Simulation summary

When SrAu₁₁Sn in C2/m is calculated with r²SCAN, the unscreened intraband plasma energy is 4.91 eV, the smallest principal Drude plasma energy ħω_p is 4.35 eV, the LSPR quality factor −ε′/ε″ (λ = 633 nm) is 0.92, the solar absorptance of an opaque sample is 29 %, the visible transmittance T_vis at a film thickness of 10 nm is 34 % and the hyperbolic window width is 0.00 eV. When TiSb2 in Pnma is calculated with r²SCAN, the unscreened intraband plasma energy is 1.81 eV, the smallest principal Drude plasma energy ħω_p is 1.42 eV, the lowest bulk plasmon energy is 17.00 eV, the solar absorptance of an opaque sample is 43 %, the visible transmittance T_vis at a film thickness of 10 nm is 13 % and the hyperbolic window width is 0.00 eV. When Heusler PrAg₂In is calculated with r²SCAN, the unscreened intraband plasma energy is 4.37 eV, the lowest bulk plasmon energy is 11.77 eV, the solar absorptance of an opaque sample is 45 %, the visible transmittance T_vis at a film thickness of 10 nm is 25 % and the average interband ε₂ between 800 and 2500 nm is 24. When Ca₂Ir₄ZnSi₃ in P4̄m2 is calculated with r²SCAN, the unscreened intraband plasma energy is 3.71 eV, the smallest principal Drude plasma energy ħω_p is 3.13 eV, the lowest bulk plasmon energy is 18.77 eV, the solar absorptance of an opaque sample is 42 %, the visible transmittance T_vis at a film thickness of 10 nm is 23 % and the hyperbolic window width is 0.00 eV. When Y₆IrSe₃S₂ in C2/m is calculated with r²SCAN, the unscreened intraband plasma energy is 2.81 eV, the smallest principal Drude plasma energy ħω_p is 2.20 eV, the lowest bulk plasmon energy is 16.60 eV, the LSPR quality factor −ε′/ε″ (λ = 633 nm) is 0.05, the solar absorptance of an opaque sample is 53 % and the visible transmittance T_vis at a film thickness of 10 nm is 61 %. We ran r²SCAN on Sr₂Pd₄AuSn₃ in P4̄m2 and found that its unscreened intraband plasma energy is 4.93 eV, its smallest principal Drude plasma energy ħω_p is 3.64 eV, its lowest bulk plasmon energy is 11.41 eV, its LSPR quality factor −ε′/ε″ (λ = 633 nm) is 0.96, its solar absorptance of an opaque sample is 33 % and its visible transmittance T_vis at a film thickness of 10 nm is 46 %. When Y₃MgCu₄ in R3̄m is calculated with r²SCAN, the unscreened intraband plasma energy is 4.17 eV, the smallest principal Drude plasma energy ħω_p is 4.07 eV, the lowest bulk plasmon energy is 12.35 eV, the LSPR quality factor −ε′/ε″ (λ = 633 nm) is 0.30, the solar absorptance of an opaque sample is 37 % and the visible transmittance T_vis at a film thickness of 10 nm is 43 %. When LiTh₂Ir₄Si₃ in P4̄m2 is calculated with r²SCAN, the unscreened intraband plasma energy is 3.16 eV, the smallest principal Drude plasma energy ħω_p is 2.79 eV, the lowest bulk plasmon energy is 17.54 eV, the solar absorptance of an opaque sample is 50 %, the visible transmittance T_vis at a film thickness of 10 nm is 25 % and the hyperbolic window width is 0.00 eV. When SrMg₆Au₄ in P6̄m2 is calculated with r²SCAN, the unscreened intraband plasma energy is 4.87 eV, the smallest principal Drude plasma energy ħω_p is 4.02 eV, the lowest bulk plasmon energy is 8.13 eV, the LSPR quality factor −ε′/ε″ (λ = 633 nm) is 1.1, the solar absorptance of an opaque sample is 24 % and the visible transmittance T_vis at a film thickness of 10 nm is 31 %. When Th3Au2Si4 in C2/m is calculated with r²SCAN, the unscreened intraband plasma energy is 2.47 eV, the smallest principal Drude plasma energy ħω_p is 2.11 eV, the lowest bulk plasmon energy is 15.08 eV, the solar absorptance of an opaque sample is 45 %, the visible transmittance T_vis at a film thickness of 10 nm is 27 % and the hyperbolic window width is 0.00 eV. We ran r²SCAN on TiVRu₂ in P4/mmm and found that its unscreened intraband plasma energy is 5.11 eV, its smallest principal Drude plasma energy ħω_p is 5.03 eV, its lowest bulk plasmon energy is 10.89 eV, its solar absorptance of an opaque sample is 40 %, its visible transmittance T_vis at a film thickness of 10 nm is 9 % and its hyperbolic window width is 0.00 eV. We ran r²SCAN on Mg₂ZrNbN₄ in P2/m and found that its unscreened intraband plasma energy is 3.98 eV, its smallest principal Drude plasma energy ħω_p is 2.94 eV, its lowest bulk plasmon energy is 1.65 eV, its extent of the optically clear region above the plasmon energy is 0.93 eV, its solar absorptance of an opaque sample is 63 % and its visible transmittance T_vis at a film thickness of 10 nm is 87 %. We ran r²SCAN on Sc₄PdCu₂Al in R3̄m and found that its unscreened intraband plasma energy is 3.96 eV, its smallest principal Drude plasma energy ħω_p is 3.26 eV, its lowest bulk plasmon energy is 13.10 eV, its LSPR quality factor −ε′/ε″ (λ = 633 nm) is 0.12, its solar absorptance of an opaque sample is 43 % and its visible transmittance T_vis at a film thickness of 10 nm is 37 %. When Hf3In in Pm-3m is calculated with r²SCAN, the unscreened intraband plasma energy is 3.60 eV, the lowest bulk plasmon energy is 14.52 eV, the LSPR quality factor −ε′/ε″ (λ = 633 nm) is 0.46, the solar absorptance of an opaque sample is 38 %, the visible transmittance T_vis at a film thickness of 10 nm is 24 % and the average interband ε₂ between 800 and 2500 nm is 48. When HfRuRhZn in Pmmm is calculated with r²SCAN, the unscreened intraband plasma energy is 4.61 eV, the smallest principal Drude plasma energy ħω_p is 4.26 eV, the lowest bulk plasmon energy is 14.10 eV, the solar absorptance of an opaque sample is 47 %, the visible transmittance T_vis at a film thickness of 10 nm is 21 % and the hyperbolic window width is 0.00 eV. We ran r²SCAN on CaCu5-type ThFe₅ and found that its unscreened intraband plasma energy is 4.15 eV, its smallest principal Drude plasma energy ħω_p is 4.09 eV, its lowest bulk plasmon energy is 9.76 eV, its LSPR quality factor −ε′/ε″ (λ = 633 nm) is 0.03, its solar absorptance of an opaque sample is 39 % and its visible transmittance T_vis at a film thickness of 10 nm is 18 %. When Hf₂ZnSi₂ in C2/m is calculated with r²SCAN, the unscreened intraband plasma energy is 2.36 eV, the smallest principal Drude plasma energy ħω_p is 2.09 eV, the lowest bulk plasmon energy is 18.13 eV, the solar absorptance of an opaque sample is 45 %, the visible transmittance T_vis at a film thickness of 10 nm is 22 % and the hyperbolic window width is 0.00 eV. When LaRh₆Si₃Sb in P6̄m2 is calculated with r²SCAN, the unscreened intraband plasma energy is 3.36 eV, the smallest principal Drude plasma energy ħω_p is 3.01 eV, the lowest bulk plasmon energy is 17.72 eV, the solar absorptance of an opaque sample is 47 %, the visible transmittance T_vis at a film thickness of 10 nm is 24 % and the hyperbolic window width is 0.00 eV. We ran r2SCAN+rVV10 on PtTe₂ in Cmcm and found that its unscreened intraband plasma energy is 5.66 eV, its smallest principal Drude plasma energy ħω_p is 2.19 eV, its lowest bulk plasmon energy is 18.27 eV, its LSPR quality factor −ε′/ε″ (λ = 633 nm) is 0.30, its solar absorptance of an opaque sample is 34 % and its visible transmittance T_vis at a film thickness of 10 nm is 23 %. Measurements on PtTe2 (P-3m1) find a plasma energy of 3.43 eV (in the basal plane, at 10 K, from infrared reflectivity, on a single crystal). When CaMg₂Ga₂ in C2/m is calculated with r²SCAN, the unscreened intraband plasma energy is 4.73 eV, the smallest principal Drude plasma energy ħω_p is 4.59 eV, the lowest bulk plasmon energy is 12.04 eV, the solar absorptance of an opaque sample is 41 %, the visible transmittance T_vis at a film thickness of 10 nm is 18 % and the hyperbolic window width is 0.00 eV. When Mg₂Ir₃PtGe₄ in P4̄m2 is calculated with r²SCAN, the unscreened intraband plasma energy is 4.06 eV, the smallest principal Drude plasma energy ħω_p is 2.95 eV, the lowest bulk plasmon energy is 18.73 eV, the LSPR quality factor −ε′/ε″ (λ = 633 nm) is 0.01, the solar absorptance of an opaque sample is 41 % and the visible transmittance T_vis at a film thickness of 10 nm is 23 %. When Y₆AgS₅ in C2/m is calculated with r²SCAN, the unscreened intraband plasma energy is 2.71 eV, the smallest principal Drude plasma energy ħω_p is 2.34 eV, the lowest bulk plasmon energy is 15.38 eV, the LSPR quality factor −ε′/ε″ (λ = 633 nm) is 0.92, the solar absorptance of an opaque sample is 40 % and the visible transmittance T_vis at a film thickness of 10 nm is 46 %. When Ag₆AuZn₂ in C2/m is calculated with r²SCAN, the unscreened intraband plasma energy is 7.64 eV, the smallest principal Drude plasma energy ħω_p is 7.08 eV, the LSPR quality factor −ε′/ε″ (λ = 633 nm) is 3.4, the solar absorptance of an opaque sample is 14 %, the visible transmittance T_vis at a film thickness of 10 nm is 44 % and the hyperbolic window width is 0.00 eV. We ran r²SCAN on Sr₃Rh₂Cu in R3̄c and found that its unscreened intraband plasma energy is 3.50 eV, its smallest principal Drude plasma energy ħω_p is 1.71 eV, its lowest bulk plasmon energy is 7.76 eV, its solar absorptance of an opaque sample is 51 %, its visible transmittance T_vis at a film thickness of 10 nm is 41 % and its hyperbolic window width is 0.00 eV.